DFT results

GdAgPb (space group P63/mmc, No. 194) was studied in SevenNet-l3i5 (machine-learned potential), where its B0 equals 60 GPa. Within GGA-PBEsol, Zr4CAs4 (space group I4/mmm, No. 139) (-1.2% isotropic strain within the (001) plane) is found to have an out-of-plane strain ε⊥ for the (001) orientation of 1.823 %. TaNbP2 (space group Imm2, No. 44) (+1% isotropic strain within the (010) plane) was studied in LDA, where its E(ε) − E(0) equals 3.159 meV atom⁻¹ and its avg. in-plane stress (+ = tension) equals 3.272 GPa. Mg5ZnO6 (space group C2/m) (+0.75% biaxial strain in the (010) plane) was studied in SevenNet-l3i5 (machine-learned potential), where its average volume per atom equals 9.8 Å³ per atom. Within GGA-PBEsol, Ni4GeSi (space group R-3m, No. 166) (remark: doubtful: the cell's symmetry or starting geometry may have kept it from a lower structure) is found to have a mean nearest-neighbour distance of 2.277 Å, an a-axis length of 3.759 Å, a c-axis length of 18.45 Å and an average nearest-neighbor distance at the 10-coordinate Ni site of 2.518 Å. Within HSE03, CaSO4 (space group Pmn21) is found to have a calculated VBM–CBM gap of 7.59 eV. Within PBE+D3, CaMgGe (space group F-43m, No. 216) (-1% isotropic strain within the (111) plane) is found to have an average volume per atom of 25.2 Å³ per atom. Within WC, Sb2GaP2As (space group P3m1, No. 156) is found to have an average volume per atom of 27.5 Å³ per atom. Within MACE-MPA-0 (machine-learned potential), GaAlN2 (space group R3m, No. 160) is found to have an average volume per atom of 11.2 Å³ per atom. rock-salt ScN (space group Fm-3m) was studied in GGA-PBE, where its B0 equals 199 GPa. When ScN (Fm-3m) is measured, the bulk modulus is 221 GPa (powder, synchrotron XRD in a diamond anvil cell to 53.9 GPa). Cd5S2Se2Te (space group I-4m2, No. 119) (under uniaxial strain of -1.5% in the [001] direction) was studied in r²SCANh, where its calculated VBM–CBM gap equals 1.55 eV. Within LDA, MgI2 (space group R-3m, No. 166) (+3% isotropic strain within the (0001) plane) (remark: without LO-TO splitting) is found to have a maximum zone-center phonon frequency (no LO-TO splitting) of 250 cm-1. Within HSE06@PBE, a sheet of GeS is found to have an ionization energy of 4.81 eV. orthorhombic tridymite (SiO2) (space group C2221) (-0.75% biaxial strain in the (001) plane) was studied in GGA-PBEsol, where its a-axis length equals 4.962 Å, its b lattice parameter equals 8.815 Å, its c-axis length equals 8.314 Å, its mass density equals 2.195 g/cm³, its mean nearest-neighbour distance equals 1.615 Å and its shortest Si–neighbor distance in the first coordination shell equals 1.610 Å. Experimentally, SiO2 (C2221) has a = 5.034, b = 8.755, c = 8.212 Å (diffraction, on the paper's own axes). Experimentally, unstrained SiO2 (α-tridymite, C2221) has a density of 2.26 g/cm³ (natural mineral). KLaHf2O6 (space group I-42m) was studied in MACE-MPA-0 (machine-learned potential) (remark: without LO-TO splitting), where its maximum zone-center phonon frequency (no LO-TO splitting) equals 749 cm-1. TiTaCo6 (space group P4/mmm) was studied in LDA, where its average volume per atom equals 11.0 Å³ per atom.